PBEsol+SOC gives the UAl3(111) surface (space group Pm-3m, #221) (4.9 Å thin film) (remark: not the ground state) a computed band gap of 0.0 eV. As measured, bulk UAl3 (Pm-3m) has a band gap of 0 eV (a metal, no gap).

TASK predicts that Nb5Te (space group Cmmm, #65) has a computed band gap of 0.0 eV.

HSE06+D3(BJ) predicts that a free-standing 2D crystal of SbSeO (space group C2, #5) (4 layers thick) has a computed band gap of 1.8 eV.

HSE predicts that MnFe3Co (space group Imm2, #44) has a computed band gap of 0.0 eV.

HSE predicts that a (101) surface slab of Pd4Si (~9 Å thick) has a computed band gap of 0.0 eV.

HSE gives CsRbMgMnF6 (space group Pmmm, #47) a computed band gap of 5.4 eV.

HSE gives a (110) surface slab of Ag3CuAl2 (around 9 Å in thickness, indices relative to the ordered structure's axes, outermost Ag exchanged for Pt) a computed band gap of 0.0 eV.

HSE gives the CdZn3Te4(11-20) surface (space group R3m, #160) (4.4 Å thin film) a computed band gap of 3.1 eV.

HSE gives ZrTi3Co4Ge4 (space group Cm, #8) a computed band gap of 0.0 eV.

RS-DDH predicts that Cs2CuAgO2 (space group Fmmm, #69) has a computed band gap of 3.4 eV.

HSE gives YLu3S3O4 (space group Amm2) a computed band gap of 3.0 eV.

r2SCAN+D3(BJ)-ATM gives the (001) surface of RbSbO2 (space group C2/c) (7.0 Å film) a computed band gap of 2.5 eV.

HSEsol gives Cs2Tl3Cl5 (space group C2/m, #12) a computed band gap of 3.9 eV.

GW (G0W0@r2SCAN) gives a sheet of TeAsI (space group P21/m) (3 layers) a computed band gap of 1.6 eV.

GGA-PBEsol gives the ScMn2Al5(100) surface (space group I4/mmm, #139) (5.9 Å thin film) a computed band gap of 0.0 eV.

GGA-PBEsol gives Fe6Sn (space group C2/m) a computed band gap of 0.0 eV.

HSE03 gives the Li2BaAs2(100) surface (space group I4/mmm, #139) (13.5 Å thin film) a computed band gap of 0.8 eV.

HSE12 gives the Y2Ni2Sn(010) surface (space group Immm, #71) (5.6 Å thin film) a computed band gap of 0.0 eV.

HSE predicts that the Y3AgZn2(110) surface (space group P4/mmm, #123) (7.5 Å thin film) has a computed band gap of 0.0 eV.

HSE predicts that Bi2Te2Se (space group P21/m, #11) has a computed band gap of 0.8 eV. In the lab, Bi2Te2Se (R-3m) shows a band gap of 0.3 eV.

GGA-PBEsol predicts that the (11-20) surface of CoCu3 (space group P-6m2) (5.0 Å film) has a computed band gap of 0.0 eV.

GGA-PBEsol predicts that the Ba3Au4Cu2(110) surface (space group C2/m, #12) (8.5 Å thin film) has a computed band gap of 0.0 eV.

DFT-LDA predicts that PbCd2ZnSe4 (space group Cm, #8) (remark: doubtful: the gap is so narrow that the bands may be crossed or inverted) has a computed band gap of 0.0 eV.

HSE12 gives the Sc2InN3(001) surface (space group Pmmn, #59) (9.6 Å thin film) a computed band gap of 0.9 eV.